DFT results

## Zn<sub>7</sub>S<sub>4</sub>Se<sub>3</sub> (R3m)
PET-OMat-S (machine-learned potential) results
G<sub>Hill</sub>: 30.79 GPa
aggregate Young's modulus Y (VRH): 79.32 GPa
elastic stiffness coefficient c<sub>11</sub>: 105.9 GPa
elastic stiffness coefficient c<sub>12</sub>: 45.52 GPa
elastic stiffness coefficient c<sub>13</sub>: 33.79 GPa
elastic stiffness coefficient c<sub>33</sub>: 123.8 GPa

## tetragonal Ruddlesden-Popper Sr<sub>3</sub>Hf<sub>2</sub>O<sub>7</sub>, at 6 GPa
SCAN results
CBM effective mass: 0.49 m0

## CdHgBeTe3 (P3m1)
PBE+D3(BJ) results
theoretical E<sub>g</sub> (direct): 0.476 eV

## cubic strontium stannate, at 10 GPa
PBE0 results
theoretical band gap: 4.73 eV
lab value: SrSnO3 (Pnma) at ambient pressure: band gap 3.93 eV

## ZrPtS4 (P2/m), -3% biaxial strain in the (100) plane, other dimensions held
rev-vdW-DF2 results
directional harmonic mean hole mass ⟨1/m<sub>h</sub>*⟩⁻¹: 0.509 m0
strain-induced change in total energy: 19.66 meV/atom
average in-plane normal stress (+ tensile, − compressive): -5.506 GPa

## TaWSi<sub>4</sub> (Cmmm)
DFT (PBEsol) results
V/N: 13.9 A^3/atom

## Au<sub>2</sub>PdSn<sub>3</sub> (R-3c)
SevenNet-0 (machine-learned potential) results
elastic stiffness coefficient c<sub>44</sub>: 12.19 GPa

## Nb<sub>6</sub>AsP<sub>5</sub> (C2), +2% uniaxial strain along [100]
DFT (PBE) results
strain-induced change in total energy: 6.717 meV/atom
uniaxial normal stress (compression negative): 6.566 GPa

## TiSnSe<sub>4</sub> (P2/m)
rVV10 results
V/N: 25.1 A^3/atom

## SrTiO<sub>3</sub> (STO) (R3m)
SCAN results
V/N: 12.0 A^3/atom
lab value: SrTiO3 (Pm-3m): volume 11.91 Å³/atom (diffraction)

## rhombohedral aluminum carbide, +3% biaxial strain in the (0001) plane
DFT (PBE) results
CBM effective mass: 0.31 m0

## Ge<sub>3</sub>Si<sub>3</sub>N<sub>8</sub> (C2), +2.4% uniaxial strain along [100]
DFT (PBE) results
remark: doubtful
directional harmonic mean hole mass ⟨1/m<sub>h</sub>*⟩⁻¹: 1.450 m0
strain-induced change in total energy: 6.244 meV/atom

## HfZrNi<sub>6</sub> (P-6m2)
DFT (PBEsol) results
enthalpy of formation: -0.52 eV per atom

## Mo<sub>2</sub>V<sub>2</sub>Se<sub>3</sub>Te<sub>5</sub>, nanosheet
DFT (LDA) results
density of states within about 0.2 eV of the Fermi energy: 0.506 states/eV per atom

## cinnabar-type mercury selenide, +3% biaxial strain in the (10-10) plane
DFT (PBEsol) results
minimum optical phonon frequency ω<sub>min</sub> at the Γ point (imaginary modes negative): 22.45 cm⁻¹

## Hg<sub>5</sub>STe<sub>4</sub> (R3m)
PET-MAD-S 1.6 (machine-learned potential) results
remark: without LO-TO splitting
maximum zone-center phonon frequency (no LO-TO splitting): 238 cm⁻¹

## trigonal barium disilicide (P-3m1)
PW91 results
density of states within about 0.2 eV of the Fermi energy: 0.294 states/eV per atom
mean Fermi velocity ⟨v<sub>F</sub>⟩: 5.450 10⁵ m/s

## LiZnNiF<sub>6</sub> (P-31c)
PBE+U results
maximum local spin moment: 2.320 Bohr magnetons

## YScN<sub>2</sub> (P4/mmm), -0.8% uniaxial strain along [110]
optB86b-vdW results
V/N: 13.0 A^3/atom

## Co<sub>2</sub>Ni<sub>5</sub> (Immm)
DFT (PBEsol) results
enthalpy of formation: 0.00 eV per atom

## CaTe (calcium telluride) (P6<sub>3</sub>/mmc)
DFT (PBEsol) results
calculated density: 3.606 g/cc
mean nearest-neighbour distance: 3.086 Å
unit-cell parameter a: 5.345 Å
cell length c: 6.241 Å
mean distance between the calcium site and the 4 closest atoms: 3.095 Å
lab value: CaTe (B1, Fm-3m): density 4.33 g/cm³

## ZnCl2, sheet, +1% biaxial strain in its plane
PBE+D3(BJ) results
theoretical band gap: 4.58 eV

## Pb<sub>2</sub>ZrRuO<sub>6</sub> (P4/mmm)
DFT (PBEsol) results
remark: doubtful: a missing or small moment may come from starting with too little spin, or none
density of states within about 0.2 eV of the Fermi energy: 0.357 states/eV per atom
degree of spin polarisation around E<sub>F</sub>: -2.18 %
maximum local spin moment: 0.970 Bohr magnetons

## InGaAlSb3 (P3m1), +1.2% uniaxial strain along [11-20]
DFT (PBEsol) results
strain-induced change in total energy: 0.674 meV/atom
uniaxial normal stress (compression negative): 0.699 GPa